BiSeI (#12), on the lattice of BiSI | HSE06+D3(BJ) | computed minimum vertical band gap: 1.885 eV [expt.: BiSeI (Pnma): smallest direct gap 1.39 eV (film, room-temperature photoluminescence peak)]
rutile HfO2 (P42/mnm), -1% biaxial strain in the (001) plane | HSEsol | computed minimum vertical band gap: 5.561 eV [expt.: unstrained HfO2 (phase not stated): smallest direct gap 5.9 eV]
potassium calcium telluride (K2CaTe2) (#72) | CAM-B3LYP | computed minimum vertical band gap: 5.783 eV
rhombohedral LaGaO3, +3.6% uniaxial strain along [1-100], other dimensions held | B1WC | computed minimum vertical band gap: 4.821 eV [expt.: unstrained LaGaO3 (orthorhombic perovskite, Pnma): band gap 4.4 eV]
ordered Mg0.2Cd0.2Zn0.6O (#160) | HSE06 | computed minimum vertical band gap: 2.007 eV
LiZnPO4 (I-4), +1% uniaxial strain along [100] | HSE06 | computed minimum vertical band gap: 7.148 eV
Sc2InN3 (I4/mmm) | LDA | computed minimum vertical band gap: 0.378 eV
ordered Hg0.5Zn0.5Te (#26) | SCAN0 | computed minimum vertical band gap: 1.666 eV
ordered Cd0.4Hg0.6S0.6Se0.4 (#44), +2.4% biaxial strain in the (001) plane | HSE06 | computed minimum vertical band gap: 0.654 eV | strain energy per atom: 4.464 meV per atom | mean biaxial stress (tension positive): 1.088 GPa
ordered Hg0.25Cd0.75S0.75Se0.25 (#160), on the lattice of HgZn3S3Se | HSE06 | computed minimum vertical band gap: 1.491 eV
barium strontium zinc phosphide (BaSrZnP2) (#36) | LDA+U | computed minimum vertical band gap: 0.695 eV
MgZnTe2 (P-4m2), +2.4% uniaxial strain along [001], other dimensions held | HSE06 | computed minimum vertical band gap: 2.381 eV